{"formula": "wurtzite aluminum monophosphide", "xc": "DFT (LDA)", "calculated lowest direct band-gap energy E_dir [eV]": 2.335, "experiment": "AlP (zincblende, F-43m): smallest direct gap 3.58 eV (300 K)"}
{"formula": "zinc blende lithium iodide", "xc": "DFT-PBEsol", "polycrystalline shear wave velocity [km s⁻¹]": 1.149, "θD^el [K]": 121.8, "experiment": "LiI (Fm-3m): transverse speed of sound 1.608 km/s (isotropic speed), Debye temperature 200 K (from the low-temperature heat capacity)"}
{"formula": "Mo2RuCu", "sg": "P4mm, #99", "xc": "DFT-PBE", "electronic DOS in a window of about ±0.2 eV centered on the Fermi energy [states/eV per atom]": 1.041, "⟨vF⟩ [10⁵ m/s]": 2.528}
{"formula": "rock salt scandium monosulphide", "xc": "DFT-PBEsol", "electronic DOS in a window of about ±0.2 eV centered on the Fermi energy [states/eV per atom]": 0.507, "⟨vF⟩ [10⁵ m/s]": 7.551, "free-carrier plasma energy averaged over all directions [eV]": 6.798, "direction-averaged resistivity scaling figure of merit (ρ0λ) [10⁻¹⁶ Ω m²]": 8.463}
{"formula": "half-Heusler ScNiSb", "sg": "F-43m, #216", "xc": "LDA+SOC", "remark": "doubtful: the gap is so narrow that the bands may be inverted", "hole eff. mass (directional harmonic avg.) [m₀]": 0.377}
{"formula": "fluorite-type strontium dichloride", "sg": "Fm-3m, #225", "xc": "DFT-PBEsol", "bulk elastic modulus [GPa]": 38, "experiment": "bulk modulus 36.81 GPa (fluorite, 298 K, adiabatic, from single-crystal constants, Brillouin scattering elastic constants)"}
{"formula": "rhombohedral elemental bismuth", "xc": "DFT (LDA)", "remark": "doubtful", "electronic DOS in a window of about ±0.2 eV centered on the Fermi energy [states/eV per atom]": 0.056}
{"formula": "wurtzite ZnTe", "sg": "P63mc", "xc": "optB86b-vdW", "volume per atom [A^3/atom]": 28.8, "experiment": "volume 27.59 Å³/atom (diffraction)"}
{"formula": "WGeC2", "sg": "R3m, #160", "xc": "DFT-PBEsol", "elastic stiffness coefficient c13 [GPa]": 108.4, "elastic stiffness coefficient c33 [GPa]": 417.8, "elastic stiffness coefficient c44 [GPa]": 58.34, "free-carrier plasma energy averaged over all directions [eV]": 3.861, "in-plane Drude plasma frequency [eV]": 4.067, "intraband plasma frequency ωp (E ∥ c) [eV]": 3.412}
{"formula": "zinc blende ZnS", "sg": "F-43m, #216", "case": "at 7.5 GPa", "xc": "Stillinger-Weber (force field)", "volume per atom [A^3/atom]": 18.6, "experiment": "ZnS (F-43m) at ambient pressure: volume 20.51 Å³/atom (diffraction)"}
{"formula": "MgCdS2", "sg": "P3m1, #156", "xc": "RPBE", "calculated band gap [eV]": 2.07}
{"formula": "Li3In2", "sg": "R-3m", "case": "+4.5% shear strain between [1-100] and [0001]", "xc": "DFT-PBEsol", "nearest-neighbor distance averaged over all atoms [angstrom]": 2.807, "shortest Li–neighbor distance in the first coordination shell [angstrom]": 2.771, "maximum first-shell bond length around lithium [angstrom]": 3.307}
{"formula": "Al2PAs", "sg": "P-4m2, #115", "xc": "HSEsol", "calculated band gap [eV]": 1.82}
{"formula": "GeSiC2", "sg": "R3m, #160", "case": "-3.6% biaxial strain in the (11-20) plane, other dimensions held", "xc": "DFT-PBEsol", "strain energy [meV/atom]": 50.39, "mean in-plane stress σ∥ (positive = tensile) [GPa]": -20.75}
{"formula": "Sc2NiPdSb2", "sg": "P-4m2, #115", "xc": "DFT-PBEsol", "polycrystalline shear wave velocity [km s⁻¹]": 2.915, "θD^el [K]": 358.5}
{"formula": "cubic tripotassium bismuthide", "xc": "DFT-PBEsol", "remark": "doubtful: the gap is so narrow that the bands may be inverted", "hole eff. mass (directional harmonic avg.) [m₀]": 0.145}